According to optB88-vdW, a sheet of BiSbSe2Te in R3m (1 layer) (remark: doubtful) has a conduction band minimum below the vacuum level of 5.1 eV.
According to HSE06@PBE, the (11-20) NaSbTe2 surface in P3m1 (d_slab = 10.4 Å) (remark: doubtful: the cells may differ in a second way, such as a distortion that only some of them made, so their differences needn't come from the stated change) has a conduction band minimum below the vacuum level of 4.2 eV.
At the GGA-PBEsol level, a (110)-oriented slab of ordered Sc0.5In0.5N (~9 Å slab cut parallel to {100} of the cubic parent structure, with Al occupying the outermost Sc sites) shows a conduction band minimum below the vacuum level of 4.2 eV.
At the LDA level, the (110) surface of Pb2SeTe in P4mm (6.3 Å film) shows a conduction band minimum below the vacuum level of 3.8 eV.
At the GGA-PBE level, the (1 1 0) CsCl-type CsH surface in Pm-3m (d_slab = 13.6 Å) shows a conduction band minimum below the vacuum level of 0.8 eV.
At the HSE06@PBE level, the (11-20) BeZn2S2Se surface in P3m1 (d_slab = 5.6 Å) shows a conduction band minimum below the vacuum level of 3.5 eV.
According to GGA-PBEsol, a (001)-oriented slab of SiO2 (~9 Å thick, outermost O replaced by Se) has a conduction band minimum below the vacuum level of 4.1 eV.
As measured, GaSe (phase not stated) has an electron affinity of 3.35 eV. According to LDA, a two-dimensional (2D) nanosheet of 2H beta-GaSe (3-layer) has a conduction band minimum below the vacuum level of 4.4 eV.
At the AM05 level, the (11-20) ordered Ga0.5Al0.5Sb surface in R3m (d_slab = 8.7 Å) shows a conduction band minimum below the vacuum level of 4.0 eV.
In the lab, GeS (Pnma) shows an electron affinity of 4.11 eV (photoemission ionisation energy minus band gap). According to GGA-PBEsol, a two-dimensional (2D) nanosheet of orthorhombic GeS (3-layer) has a conduction band minimum below the vacuum level of 3.6 eV.
According to LDA, a two-dimensional (2D) nanosheet of MoSeTe in P63mc (3-layer) (remark: doubtful) has a conduction band minimum below the vacuum level of 5.6 eV.
According to GGA-PBE, the (1 0 0) ordered Zr0.5Ti0.5O2 surface in I-4m2 (d_slab = 5.9 Å) has a conduction band minimum below the vacuum level of 4.0 eV.
According to LDA, a two-dimensional (2D) nanosheet of ordered MoS1.5Se0.5 in C2/m (layer number N = 1) (remark: doubtful) has a conduction band minimum below the vacuum level of 3.9 eV.
At the r2SCAN+rVV10 level, a sheet of Bi2Sb2SeSTe4 shows a conduction band minimum below the vacuum level of 4.4 eV.
At the GGA-PBEsol level, the (10-11) surface of Rb2O in R-3m (7.3 Å film) shows a conduction band minimum below the vacuum level of 1.4 eV.
In experiments on CaO (Fm-3m), the electron affinity is 1 eV. According to LDA, the (1 1 0) CaO surface (d_slab = 13.3 Å) has a conduction band minimum below the vacuum level of 1.6 eV.
Experimentally, PbSe (Fm-3m) has an electron affinity of 4.2 eV. According to GGA-PBEsol, the (1 1 0) rocksalt PbSe surface in Fm-3m (d_slab = 10.9 Å) has a conduction band minimum below the vacuum level of 4.5 eV.
At the GGA-PBEsol level, the (1 0 0) Sn3Se2Te surface in Immm (d_slab = 8.7 Å) shows a conduction band minimum below the vacuum level of 3.8 eV.
At the LDA level, the (11-20) surface of wurtzite MgTe in P63mc (4.6 Å film) shows a conduction band minimum below the vacuum level of 3.2 eV.
At the GGA-PBEsol level, a (001)-oriented slab of MgS (~10 Å thick, outermost Mg replaced by Sn) shows a conduction band minimum below the vacuum level of 3.7 eV.
At the BLYP+D3(BJ) level, the (100) surface of Zn5Se4Te in I-4m2 (6.1 Å film) shows a conduction band minimum below the vacuum level of 3.2 eV.
Measurements on Ga2O3 (C2/m) find an electron affinity of 4 eV. At the PBE+D3(BJ) level, the (0001) alpha-Ga2O3 surface in R-3c (d_slab = 4.5 Å) shows a conduction band minimum below the vacuum level of 4.0 eV.
According to GGA-PBEsol, the (11-20) Ga3As2Sb surface in P3m1 (d_slab = 6.2 Å) has a conduction band minimum below the vacuum level of 4.8 eV.
According to GGA-PBEsol, the (1 0 0) ordered Hf0.5Ti0.5O2 surface in P21 (d_slab = 14.6 Å) has a conduction band minimum below the vacuum level of 5.0 eV.